Computed values

Q: What does HSE06@PBE give for ordered Ba0.5Sr0.5HfO3 in Cmmm?
A: The calculated band gap is 5.3 eV.

Task: estimate the GGA-PBE result for the (100) surface of Nb4CN2 in I-4m2 (8.8 Å thin film).
Answer: calculated band gap 0.0 eV

In experiments on GeBi2Te4 (R-3m), the band gap is 0.23 eV.
Q: What does HSE03 give for GeBi2Te4 in R-3m?
A: The calculated band gap is 0.7 eV.

In the lab, Bi2Te3 (rhombohedral tetradymite, R-3m) shows a band gap of 0.14 eV (film, 10 layers, 300 K, ARPES).
Task: estimate the HSE06@PBE result for a sheet of Bi2Te3 in R-3m (1 layer).
Answer: calculated band gap 1.6 eV

Task: estimate the GGA-PBEsol result for a (110) slab of ordered Sc0.5Al0.5N (approx. thickness: 8 Å, orientation: {100} (parent cubic basis)).
Answer: calculated band gap 1.2 eV

Task: estimate the r²SCAN result for the (11-20) surface of SnGe4C in P3m1 (7.7 Å film).
Answer: calculated band gap 0.0 eV

Q: What does HSE06@PBE give for LiAlO2 in P41212?
A: The calculated band gap is 6.4 eV.

Q: What does GGA-PBE give for the (11-20) surface of MgZrN2 in R-3m (9.7 Å film)?
A: The calculated band gap is 1.4 eV.

Task: estimate the r²SCAN result for the (100) surface of LaSi2TaO8 in I-4m2 (3.4 Å thin film).
Answer: calculated band gap 2.2 eV

Task: estimate the LDA result for the (110) surface of Sc2ZnPb in P4/mmm (4.9 Å thin film).
Answer: calculated band gap 0.0 eV

In experiments on bulk Tc (hcp, P63/mmc), the band gap is 0 eV (a metal, no gap).
Q: What does r2SCAN+rVV10 give for the (10-10) surface of hexagonal close-packed Tc (9.4 Å thin film)?
A: The calculated band gap is 0.0 eV.

Experiment gives Na3Bi (bilayer (two triple layers), (001) oriented, P63/mmc) a band gap of 0.41 eV (few layers, film, 2 layers, 5 K, scanning tunnelling spectroscopy).
Task: estimate the HSE result for Na3Bi in Fm-3m (remark: doubtful: the gap is so narrow that the bands may be crossed or inverted).
Answer: calculated band gap 0.1 eV

Experiment gives bulk NbS2 (2H, P63/mmc) a band gap of 0 eV (a metal, no gap).
Q: What does PBE+D3(BJ) give for a sheet of 1T-NbS2 in P-3m1 (3 layers)?
A: The calculated band gap is 0.0 eV.

In experiments on bulk TiO2 (rutile, P42/mnm), the band gap is 3.0 eV.
Task: estimate the HSE result for the (001) surface of rutile TiO2 (7.4 Å thin film).
Answer: calculated band gap 3.1 eV

Task: estimate the GGA-PBEsol result for the (100) surface of In2GaP3 in Imm2 (6.1 Å thin film).
Answer: calculated band gap 0.5 eV

Task: estimate the r²SCAN result for a (110) slab of Si2N2O (approximately 14 Å thick).
Answer: calculated band gap 4.3 eV